SnO (space group Cmc21) by rev-vdW-DF2 -> volume 18.0 Å³/atom; vs measured: volume 19.88 Å³/atom (diffraction)
AlBNAs (space group R3m), under an applied pressure of 2 GPa by r²SCAN+rVV10 -> volume 12.5 Å³/atom